Calculated properties

We ran GGA-PBEsol on trigonal In6P2As3Sb (P3m1) and found that its density of electronic states g(E) within roughly 0.4 eV on either side of the Fermi level is 0.475 states/eV per atom.
When a germanium-on-nitrogen substitution in rhombohedral CdCN2 (R-3m) (3.85% Ge doping) is calculated with r²SCAN, the total magnetic moment per cell is 1 μ_B and the maximum local spin moment is 0.084 μ_B.
When the (10-10) facet of rhombohedral SrAu6Si (R-3m) (9.7 Å thin film) is calculated with vdW-DF (remark: doubtful), the density of electronic states g(E) within roughly 0.2 eV on either side of the Fermi level is 0.345 states/eV per atom.
When HfTiMo2W2O18 (I4mm) is calculated with HISS (remark: doubtful: the cells may be in different spin or electronic states, so their differences needn't come from the stated change), the density of electronic states g(E) within roughly 0.4 eV on either side of the Fermi level is 0.141 states/eV per atom and the maximum local spin moment is 1.501 μ_B.
When an antimony-on-sulfur substitution (site 1 of 6) in monoclinic CdZn7S6Se2 (Cm) (substitution level 1/12) is calculated with LDA (remark: doubtful), the total magnetic moment per cell is 0.334 μ_B and the maximum local spin moment is 0.144 μ_B.
We ran HSE06 on tetragonal Ba5Ga (P4/mmm) (remark: doubtful: it includes the strain energy of another functional's geometry) and found that its formation enthalpy is -0.1 eV atom⁻¹.
When rhombohedral Sr2BiI (R-3m) is calculated with PET-MAD-S 1.6 (machine-learned potential), the formation enthalpy is -1.5 eV atom⁻¹.
When the (100) surface of FeCoGa (I4mm) (7.1 Å film) is calculated with GGA-PBEsol, the electron work function is 4.3 eV.
When tetragonal PtCu3 (I4/mmm) is calculated with GGA-PBEsol, the volume per atom is 12 Å³ per atom.
We ran r²SCAN on the (001) surface of Pb2CdTe3 (Immm) (19.9 Å film) and found that its surface energy is 0.4 J m-2.
When monoclinic W3Pt11 (Pm) is calculated with GGA-PBEsol, the density of electronic states g(E) within roughly 0.4 eV on either side of the Fermi level is 0.701 states/eV per atom.
We ran HSE03 on the (110) surface of YHf4Ru5 (P4/mmm) (9.1 Å film) (remark: doubtful: it includes the strain energy of another functional's geometry) and found that its surface energy is 2.4 J m-2.
We ran r2SCAN+SOC on Se substituting for As in InB2P2As (P3m1) (1 in 4) and found that its density of electronic states g(E) within roughly 0.4 eV on either side of the Fermi level is 0.179 states/eV per atom.
We ran MACE-MPA-0 (machine-learned potential) on Ca2Al3GaB4O14 (R3) and found that its formation enthalpy is -2.9 eV atom⁻¹.
When Te substituting for Ti in Sn2TiO4 (P42/mbc) (1 in 4) is calculated with HSE06, the calculated maximum bandgap in the neighbourhood of the Fermi energy is 2.167 eV and the calculated HOMO-LUMO energy gap ΔEHL is 2.167 eV. Experiment gives Sn2TiO4 (P42/mbc) an optical gap of 1.5 eV (roughly, the onset of the photovoltage, at an unstated temperature, by surface photovoltage spectroscopy, on a powder).
We ran r2SCAN+SOC on the (1 1 0) facet of tetragonal AgCu2Zn3 (P4/mmm) (4.0 Å thin film) and found that its electron work function is 4.3 eV.
When a lithium-on-zinc substitution (site 3 of 3) in orthorhombic La2CuZn4Ga3 (C222) (substitution level 1/12) is calculated with GGA-PBEsol, the density of electronic states g(E) within roughly 0.4 eV on either side of the Fermi level is 0.465 states/eV per atom.
We ran HSE06 on orthorhombic MoRu3Ni2 (Amm2) and found that its density of electronic states g(E) within roughly 0.2 eV on either side of the Fermi level is 0.702 states/eV per atom.
We ran GGA-PBEsol on a (010) thin film of BiSb3Te6 (thickness: approx. 8 Å, indexing: ordered cell) and found that its calculated VBM–CBM gap is 0.6 eV.
We ran PET-OMAD-S (machine-learned potential) on cubic Ir6Al2B (Fm-3m) and found that its Voigt–Reuss–Hill shear modulus is 105.8 GPa, its modulus of elasticity (Hill average) is 281.4 GPa, its elastic constant C11 is 397.4 GPa, its elastic constant C12 is 213.6 GPa, its elastic constant C44 is 116.3 GPa and its ν (Hill average) is 0.329.
When neutral hydrogen at an interstitial site in tetragonal Sc4O5 (I4/m) (36-atom cell, Sc-rich growth conditions) is calculated with MACE-MPA-0 (machine-learned potential), the E_f is 0.5 eV.
When the (100) surface of Cu5Ge (C2/m) (7.6 Å film) is calculated with SG4 (remark: doubtful: it includes the strain energy of another functional's geometry), the surface energy is 1.7 J m-2.
We ran LDA on a neutral cadmium-site vacancy in tetragonal BeCdSe2 (I-42d) (supercell of 32 atoms) (remark: doubtful: the moment doesn't fit the electron count, so bands are partly filled on this k-mesh) and found that its total magnetic moment per cell is 1.109 μ_B and its maximum local spin moment is 0.115 μ_B.
When monoclinic Pt4Ni2GeSi2 (Pm) is calculated with LDA, the density of electronic states g(E) within roughly 0.4 eV on either side of the Fermi level is 0.290 states/eV per atom.